Within DFT (r2SCAN), BaIrOsO6 in Imma is found to have a volume per atom of 13.9 A^3/atom.
Within r²SCAN+rVV10, the mercury indium chloride Hg5In4Cl4 in #12 is found to have a volume per atom of 27.4 A^3/atom.
Within r²SCAN+U, GdFeTeO6 in #163 is found to have a volume per atom of 12.8 A^3/atom.
Within DFT (r2SCAN), intermetallic Sr2In7 in #164 is found to have a volume per atom of 28.4 A^3/atom.
Within DFT (r2SCAN), GeNb3Se6 in #193 is found to have a volume per atom of 22.4 A^3/atom.
intermetallic Ti5Rh in #65 was studied in DFT (r2SCAN), where its volume per atom equals 16.2 A^3/atom.
Within DFT (r2SCAN), the silver aluminum fluoride Ag3AlF8 in #1 is found to have a volume per atom of 15.8 A^3/atom.
the lanthanum yttrium zinc silicide LaY2Zn4Si4 in #71 was studied in DFT (r2SCAN), where its volume per atom equals 19.1 A^3/atom.
the nickel indium oxide Ni2InO4 in #227 was studied in r²SCAN+U, where its volume per atom equals 11.1 A^3/atom.
intermetallic MgAuZn4 in #216 was studied in DFT (r2SCAN), where its volume per atom equals 15.2 A^3/atom.
Within DFT (r2SCAN), intermetallic Zr2Pt9Ga in #123 is found to have a volume per atom of 15.8 A^3/atom.
V3SiC2 in P63/mmc was studied in DFT (r2SCAN), where its volume per atom equals 10.4 A^3/atom.
the calcium gallium neptunium chloride CaGaNpCl6 in #163 was studied in r²SCAN+rVV10, where its volume per atom equals 29.9 A^3/atom.
intermetallic Ti5IrGa2 in #139 was studied in DFT (r2SCAN), where its volume per atom equals 15.5 A^3/atom.
Within DFT (r2SCAN), Ba3CaBi2O9 in P-3m1 is found to have a volume per atom of 15.8 A^3/atom.
Rb4LiPu3O12 in I4/m was studied in r²SCAN+U, where its volume per atom equals 15.9 A^3/atom.
Within DFT (r2SCAN), Li4TiSe4 in I-42m is found to have a volume per atom of 23.6 A^3/atom.
intermetallic Ni4PtZn3 in #51 was studied in DFT (r2SCAN), where its volume per atom equals 12.0 A^3/atom.
ordered CaPtIn0.5Ga1.5 in #8 was studied in DFT (r2SCAN), where its volume per atom equals 20.0 A^3/atom.
the potassium arsenide K5As4 in #12 was studied in r²SCAN+rVV10, where its volume per atom equals 31.4 A^3/atom.
Li3FeO2F2 in #13 was studied in r²SCAN+U, where its volume per atom equals 8.8 A^3/atom.
RbURuO6 in Imma was studied in DFT (r2SCAN), where its volume per atom equals 16.5 A^3/atom.
Within r²SCAN+rVV10, Eu3P2S8 in #167 is found to have a volume per atom of 24.6 A^3/atom.
Within r²SCAN+rVV10, the bismuth tin telluride BiSn4Te3 in #139 is found to have a volume per atom of 31.3 A^3/atom.
Within DFT (r2SCAN), intermetallic Ba3Mg7Pt4 in #12 is found to have a volume per atom of 24.4 A^3/atom.
C6H14N4S2 in #2 was studied in r²SCAN+rVV10, where its volume per atom equals 9.9 A^3/atom. As measured, it has a volume of 10.35 Å³/atom (123 K, diffraction).
the nickel palladium antimonide NiPdSb in #129 was studied in DFT (r2SCAN), where its volume per atom equals 16.3 A^3/atom.
the lithium silver telluride LiAgTe in #216 was studied in DFT (r2SCAN), where its volume per atom equals 23.0 A^3/atom.
Fe6OF11 in Amm2 was studied in r²SCAN+U, where its volume per atom equals 12.0 A^3/atom.
intermetallic Ti9Ga2Al in #123 was studied in DFT (r2SCAN), where its volume per atom equals 16.3 A^3/atom.
Within DFT (r2SCAN), intermetallic Li4MgAu2Sn in #115 is found to have a volume per atom of 16.7 A^3/atom.
RbNaPuS3 in P21/m was studied in r²SCAN+rVV10, where its volume per atom equals 27.0 A^3/atom.